First-principles data

TaNb5As6 [Amm2]
functional: BLYP
computed band gap: 0.00 eV

LuInSn2 [P4/nmm], +1.5% shear strain between [110] and [001]
functional: HSEsol
computed band gap: 0.00 eV

Sr2CuZn2Sb3 [P63/mmc], at 0.5 GPa
functional: PBEsol+D3(BJ)
computed band gap: 0.00 eV

CaZn2O3 [Immm, No. 71]
functional: B3LYP
computed band gap: 3.37 eV

La4AgAuSn4 [Cm, No. 8]
functional: AM05
computed band gap: 0.00 eV

Ga2B3N3P2 [I-4m2, No. 119], at 9 GPa
functional: DFT (PBEsol)
computed band gap: 0.00 eV

Ni5GaP [P4/mmm, No. 123], +2% biaxial strain in the (100) plane
functional: r2SCAN+SOC
computed band gap: 0.00 eV

C16H6N4O4 [P21, No. 4], at 3 GPa
functional: PBE0
computed band gap: 2.45 eV

NbMoCu3Al3 [Pmm2, No. 25]
functional: HSE12
computed band gap: 0.00 eV

Pb5Mg2Se2Te5 [R3m, No. 160], +1.5% biaxial strain in the (0001) plane, other dimensions held
functional: DFT (PBEsol)
computed band gap: 0.47 eV

Sn2TaTe6 [C2/m, No. 12]
functional: rev-vdW-DF2
computed band gap: 0.00 eV

Ru3NiAl6 [Amm2, No. 38]
functional: hybrid DFT (HSE06)
computed band gap: 0.00 eV

Cu4Si [I4/m], +1% uniaxial strain along [110]
functional: OFR2
computed band gap: 0.00 eV

Zr4PtCu [I422, No. 97], +2% biaxial strain in the (100) plane
functional: DFT (LDA)
computed band gap: 0.00 eV

Mg2Zn2SeTe3 [P-4m2, No. 115]
functional: PBEsol0
computed band gap: 3.13 eV

L12 CrPt3, -3% biaxial strain in the (110) plane
functional: DFT (PBEsol)
computed band gap: 0.00 eV

Ru7Rh2Ni [P3m1, No. 156]
functional: HISS
computed band gap: 0.00 eV

In2S2Te [Immm]
functional: rSCAN
computed band gap: 0.00 eV

cadmium metastannate (CdSnO3) [R-3c, No. 167]
functional: DD-r2SCANH
computed band gap: 3.09 eV
experiment: CdSnO3 (perovskite): band gap 3.0 eV

tantalum monoboride (TaB) [Cmcm, No. 63], +1% biaxial strain in the (001) plane, other dimensions held
functional: DFT (r2SCAN)
computed band gap: 0.00 eV
experiment: unstrained TaB (Cmcm): band gap 0 eV (a metal, no gap)

MgMnSe2 [P-4m2, No. 115]
functional: DFT (LDA)
computed band gap: 0.62 eV

C2H6IBi [Pbca]
functional: DD-PBE0+SOC
computed band gap: 3.99 eV

CoNi4Cu3 [P2/m, No. 10], +1% biaxial strain in the (001) plane
functional: DFT (r2SCAN)
computed band gap: 0.00 eV

aluminum tetraoxycarbide (Al4CO4) [Cmc21, No. 36], +0.5% uniaxial strain along [001]
functional: HSE06@PBE
computed band gap: 5.11 eV

Mg2LaWO6 [R3, No. 146]
functional: DFT (r2SCAN)
computed band gap: 0.00 eV

LiAg3 [Pm-3m, No. 221], on the lattice of PtAg3
functional: hybrid DFT (HSE06)
computed band gap: 0.00 eV

Cd6MgZnS6Se2 [Fmm2, No. 42], +3.6% biaxial strain in the (010) plane
functional: hybrid DFT (HSE06)
computed band gap: 1.75 eV

Cd2SeTe [P3m1, No. 156]
functional: optB88-vdW
remark: doubtful: the gap is so narrow that the bands may be crossed or inverted
computed band gap: 0.04 eV

Y2O [I41/amd, No. 141]
functional: hybrid DFT (HSE06)
computed band gap: 0.00 eV

AuS2Cl [C2221, No. 20]
functional: HSE06+D3
computed band gap: 1.73 eV

rock-salt gallium telluride [Fm-3m, No. 225], at 4 GPa
functional: HISS
computed band gap: 0.00 eV
experiment: GaTe (layered, C2/m) at ambient pressure: band gap 1.8 eV (0 K)

hcp iron [P63/mmc, No. 194], +3% uniaxial strain along [1-100]
functional: DFT (r2SCAN)
computed band gap: 0.00 eV
experiment: unstrained Fe (Im-3m): band gap 0 eV (a metal, no gap)